First-principles data

* CuNi2InSb (copper nickel indium antimonide) in P3m1, No. 156: PET-OMat-S (machine-learned potential) polycrystalline shear modulus in the Voigt-Reuss-Hill approximation 45.03 GPa, modulus of elasticity (Hill average) 119.0 GPa, second-order elastic constant C11 180.1 GPa, second-order elastic constant C12 104.7 GPa, second-order elastic constant C13 62.61 GPa, second-order elastic constant C33 186.1 GPa
* ZrNb2Si6 (zirconium niobium silicide) in C222, No. 21: r2SCAN+rVV10 formation energy per atom -0.55 eV per atom
* Cs2AgSb in Cmcm: HSE ω_max(Γ) of the simulation cell 181.5 cm⁻¹
* CaAl2Ge2O8 in P-3, No. 147: GW (G₀W₀@r2SCAN) theoretical VBM–CBM gap 6.86 eV
* Cu-Sn compound Cu5Sn in R32, No. 155: MACE-MPA-0 (machine-learned potential) formation energy per atom 0.02 eV per atom
* ScTe (scandium telluride) in P-6m2, No. 187: r²SCAN density of states within about 0.2 eV of the Fermi energy 1.336 states/eV per atom, mean carrier speed at the Fermi energy 2.583 10⁵ m/s, intraband plasma frequency ωp (isotropic average) 3.524 eV, ħω_p,ab 3.607 eV, ħω_p,c 3.350 eV, direction-averaged ρλ 12.38 10⁻¹⁶ Ω m²
* PbS (lead sulfide) in P4/nmm, No. 129: rVV10 (remark: without LO-TO splitting) maximum zone-center phonon frequency (no LO-TO splitting) 159 cm⁻¹; vs lab value: PbS (Fm-3m): highest zone-centre phonon = 65 cm⁻¹ (at 300 K)
* ZnCdSi2P3As in P1, No. 1: MACE-MPA-0 (machine-learned potential) cell volume per atom 21.4 Å³/atom